Calculated properties

## NTe (space group Cmcm, No. 63), P21/c starting geometry
r2SCAN meta-GGA results
remark: doubtful: it includes the strain energy of another functional's geometry
ΔE_f: 0.88 eV per atom

## Li2Cu2O3 (space group I41/amd)
DFT (PBEsol) results
remark: doubtful
electronic DOS in a window of about ±0.4 eV centered on the Fermi energy: 0.438 states/eV per atom

## AgSnGe2Te4 (space group P2/m), +0.75% uniaxial strain along [010]
TM results
electronic DOS in a window of about ±0.2 eV centered on the Fermi energy: 0.455 states/eV per atom

## BaCdAsF (space group P4/nmm, No. 129), ε = +1.5% along [001], all other strain components zero
DFT (PBEsol) results
remark: without LO-TO splitting
highest optical phonon frequency at Γ: 249 cm⁻¹

## YAgGa (space group C2/m, No. 12)
r²SCAN+rVV10 results
electronic DOS in a window of about ±0.2 eV centered on the Fermi energy: 0.437 states/eV per atom

## CsLaSn2O6 (space group P4/mmm, No. 123), ε = -1.5% along [001], all other strain components zero
r2SCAN meta-GGA results
theoretical E_g: 1.93 eV

## Mo2Al3 (space group I4/mmm), at 3 GPa
r2SCAN meta-GGA results
relative volume change: -1.871 %

## Na2Se (space group Pn-3m)
TM results
cell volume per atom: 40.1 Å3/atom
experiment: Na2Se (Fm-3m): volume 26.31 Å³/atom (diffraction)